Simulation summary

MACE-MPA-0 (machine-learned potential) predicts that AlRuAs (P4/nmm) has a lowest optical-branch frequency at the BZ center (negative for an imaginary mode) of 87.23 cm⁻¹. In the lab, MnO2 (P42/mnm) shows a band gap of 0.26 eV (powder). BEEF-vdW predicts that CdI2-type manganese(IV) oxide has a calculated band gap of 1.07 eV. PET-OMat-S (machine-learned potential) predicts that hexagonal ordered SrHgP0.5As0.5 (P-6m2) has a volume per atom of 27.2 A^3/atom. PBEsol gives monoclinic sodium silver oxide (NaAgO2) (C2/c) a volume per atom of 15.1 A^3/atom. mBEEF gives hexagonal rubidium silver gold selenide (Rb2AgAuSe2) (P-6m2) a calculated band gap of 0.00 eV. LAK gives monoclinic lanthanum magnesium arsenide (LaMg2As2) (C2/m) an average DOS within approximately ±0.4 eV of the Fermi level of 0.331 states/eV per atom. PBEsol predicts that monoclinic ZrPtSTeSe2 (Cm) has an average DOS within approximately ±0.4 eV of the Fermi level of 0.208 states/eV per atom. HSE06 predicts that Ag2GeTe2S (Cmc21) has an enthalpy of formation of -0.17 eV atom⁻¹.